[GGA-PBE] rhombohedral Cd2SeTe (space group R3m), -1.2% biaxial strain in the (0001) plane: lowest optical phonon frequency at Γ (imaginary shown as negative) = 30.81 1/cm
[GGA-PBE] FeSe, sheet, +1.6% biaxial strain in its plane (remark: doubtful; without LO-TO splitting): highest-frequency Γ mode without LO–TO splitting = 317 1/cm
[GGA-PBE] trigonal CdHgZnTe3 (space group P3m1), +1.6% uniaxial strain along [11-20]: mean transverse normal strain = -0.514 %
[GGA-PBEsol] rhombohedral InAlO3 (space group R-3c): calculated energy band gap = 2.12 eV
[PBE+D3(BJ)] hexagonal MoReS2Se2 (space group P-6m2), -1.6% biaxial strain in the (0001) plane: lattice parameter a = 3.102 angstrom, c-axis length = 12.68 angstrom, calculated density = 7.925 g/cm³, avg. NN distance rNN = 2.464 angstrom, smallest first-neighbour distance of selenium = 2.536 angstrom, longest Se bond length in the first coordination shell = 2.536 angstrom
[GGA-PBE] monoclinic K2MgHfO4 (space group C2/m), +2% uniaxial strain along [001] (remark: doubtful): hole eff. mass (directional harmonic avg.) = 2.048 m_e
[PBE+D3(BJ)] monoclinic In6TeSe2S3 (space group Cm), -2.4% uniaxial strain along [100]: electron band mass = 0.10 m_e
[GGA-PBE] MgCdZn4O6 (space group Cm), -0.8% uniaxial strain along [010]: lattice parameter a = 17.56 angstrom, b lattice parameter = 3.311 angstrom, c-axis length = 5.374 angstrom, calculated density = 5.254 g/cm³, avg. NN distance rNN = 2.008 angstrom, smallest first-neighbour distance of magnesium = 1.947 angstrom
[GGA-PBEsol] Sb2S3, freestanding sheet, +2.25% biaxial strain in its plane: VBM depth below vacuum = 5.46 eV
[SevenNet-0+D3(BJ) (machine-learned potential)] orthorhombic Cu2InGaO4 (space group Pmma), +3% uniaxial strain along [001]: V/N = 12.7 Å³ per atom
[GGA-PBE] rhombohedral BiGaN2 (space group R-3m): V/N = 13.3 Å³ per atom
[GGA-PBE] L12 TaRh3 (space group Pm-3m): enthalpy of formation = -0.60 eV/atom
[PBE+D3(BJ)] rock-salt LaP (space group Fm-3m), -1.5% biaxial strain in the (001) plane: V/N = 26.3 Å³ per atom [expt.: unstrained LaP (Fm-3m): volume 27.18 Å³/atom (diffraction)]
[PET-OMAD-S+D3(BJ) (machine-learned potential)] hexagonal Mg3BiPAs2 (space group P-6m2), at 1.5 GPa (remark: without LO-TO splitting): highest-frequency Γ mode without LO–TO splitting = 441 1/cm
[r²SCAN] trigonal Ag5SnPbO6 (space group P312), -0.75% uniaxial strain along [11-20]: N(E) within ~0.4 eV of EF = 0.116 states/eV per atom
[PET-OMat-S (machine-learned potential)] paraelectric LiNbO3 (space group R-3c), at 2.5 GPa: V/N = 10.9 Å³ per atom [expt.: LiNbO3 (R-3c) at ambient pressure: volume 10.29 Å³/atom (diffraction)]
[GGA-PBE] trigonal YAl2BSb4 (space group P3m1): calculated density = 4.491 g/cm³, avg. NN distance rNN = 2.589 angstrom, lattice parameter a = 4.258 angstrom, c-axis length = 15.09 angstrom, average Y-site bond length (4 nearest neighbors) = 2.965 angstrom
[GFN1-xTB (tight binding)] 4H-Ge: second-order elastic constant C44 = 27.79 GPa
[MACE-MPA-0 (machine-learned potential)] rhombohedral ScAlO3 (space group R32): V/N = 10.3 Å³ per atom [expt.: ScAlO3 (Pnma): volume 9.30 Å³/atom (diffraction)]
[HSEsol] MgZnO2 (space group P3m1): calculated energy band gap = 3.43 eV [expt.: Mg0.5Zn0.5O (alloy): band gap 4.5 eV (film)]
[GGA-PBEsol] GaAl3Sb4 (space group Pmm2): longest Al bond length in the first coordination shell = 2.930 angstrom
[LDA] Sn2GeSiO8 (space group Cmm2): electron band mass = 0.23 m_e
[PET-OMat-S (machine-learned potential)] trigonal HgSiNP (space group P3m1), -0.75% uniaxial strain along [11-20]: V/N = 17.6 Å³ per atom
[LAK] TiGe (space group F-43m): calculated energy band gap = 0.59 eV